Computed values

At the r²SCAN linear response level, monoclinic CuFe5S8 (C2) shows a Curie-Weiss temperature by linear response of -1892 K.
According to PBE linear response, tetragonal ThMnCuGe2 (P4_2/mmc) (transition: Curie) has a Curie-Weiss temperature by linear response of 651 K, a magnon bandwidth by linear response of 182 meV and a spin-wave stiffness by linear response of 679 meV Å².
According to PBE linear response, tetragonal Mn3NiN (manganese nickel nitride) (P4/mmm) (transition: Curie) has a Curie-Weiss temperature by linear response of -657 K.
At the r²SCAN linear response level, rhombohedral TlMnRhSe3 (R3m) (transition: Néel) shows a Curie-Weiss temperature by linear response of -727 K.
According to r²SCAN linear response, trigonal Ba2CrRuO6 (P-3m1) (transition: Néel) has a Curie-Weiss temperature by linear response of -812 K.
At the r²SCAN linear response level, Cr5VS8 (F-43m) (transition: Curie) shows a Curie-Weiss temperature by linear response of 735 K, a magnon bandwidth by linear response of 229 meV and a spin-wave stiffness by linear response of 330 meV Å².
At the r²SCAN linear response level, orthorhombic Rb3V2Cl7 (Cmmm) (transition: Néel) shows a Curie-Weiss temperature by linear response of -503 K.
According to r²SCAN linear response, hexagonal BaCoN (P6_3/mmc) (transition: Néel) has a Curie-Weiss temperature by linear response of -1018 K, a magnon bandwidth by linear response of 463 meV and a magnon speed by linear response of 247.6 km/s.
According to PBE linear response, XA-type Fe2CoSi (transition: Curie) has a Curie-Weiss temperature by linear response of 1036 K, a magnon bandwidth by linear response of 908 meV and a spin-wave stiffness by linear response of 578 meV Å².
At the r²SCAN linear response level, rhombohedral double perovskite Sr2CrOsO6 (transition: Curie) shows a Curie-Weiss temperature by linear response of -878 K and a magnon bandwidth by linear response of 167 meV.
At the PBE linear response level, cubic MnCo3C (Pm-3m) (transition: Curie) shows a Curie-Weiss temperature by linear response of 299 K and a magnon bandwidth by linear response of 495 meV.
Experiment gives Fe2O3 (α (haematite), R-3c) a Curie-Weiss temperature of -3000 K (very approximate, Curie-Weiss law poorly obeyed). According to r²SCAN linear response, rhombohedral Fe2O3 (ferric oxide) (R-3) (transition: Curie) has a Curie-Weiss temperature by linear response of -951 K.
According to PBE linear response, NaFe4As4 (P4mm) (transition: Néel) has a Curie-Weiss temperature by linear response of -1647 K.
According to PBE+U linear response, monoclinic LiAlV4O6 (C2/m) (transition: Néel) has a Curie-Weiss temperature by linear response of -1395 K.
According to r²SCAN linear response, tetragonal LiMnBi (P4/nmm) has a Curie-Weiss temperature by linear response of -2053 K.
At the r²SCAN linear response level, K2WTcO6 (R-3m) (transition: Néel) shows a Curie-Weiss temperature by linear response of -1584 K, a magnon bandwidth by linear response of 299 meV and a magnon speed by linear response of 111.2 km/s.
In experiments on CrO2 (P42/mnm), the spin stiffness is 112.3 meV Å² (assuming an isotropic stiffness, from the magnetisation by Bloch's law). According to r²SCAN linear response, rutile-type chromium dioxide (transition: Curie) has a Curie-Weiss temperature by linear response of 1053 K, a magnon bandwidth by linear response of 426 meV and a spin-wave stiffness by linear response of 409 meV Å².
At the PBE+U linear response level, tetragonal Li2Mn3CuP3 (P4/nmm) (transition: Néel) shows a Curie-Weiss temperature by linear response of -2025 K.
At the r²SCAN linear response level, monoclinic Ag2Fe4Se2S5 (C2) (transition: Néel) shows a Curie-Weiss temperature by linear response of -1588 K.
At the r²SCAN linear response level, rhombohedral Fe4AlCr3O12 (R32) shows a Curie-Weiss temperature by linear response of -893 K.
At the r²SCAN linear response level, triclinic CrO(SO4) (P-1) (transition: Curie) shows a Curie-Weiss temperature by linear response of 393 K.
According to PBE linear response, orthorhombic Mn3Ni8Cu2Ga3 (Pmmm) (transition: Curie) has a Curie-Weiss temperature by linear response of 486 K, a magnon bandwidth by linear response of 89 meV and a spin-wave stiffness by linear response of 337 meV Å².
At the PBE+U linear response level, rhombohedral Ni4MnO5 (R-3m) (transition: Néel) shows a Curie-Weiss temperature by linear response of -432 K, a magnon bandwidth by linear response of 115 meV and a magnon speed by linear response of 28.3 km/s.
At the r²SCAN linear response level, orthorhombic CsFeO2 (P2_12_12_1) (transition: Néel) shows a Curie-Weiss temperature by linear response of -1577 K, a magnon bandwidth by linear response of 190 meV and a magnon speed by linear response of 61.4 km/s.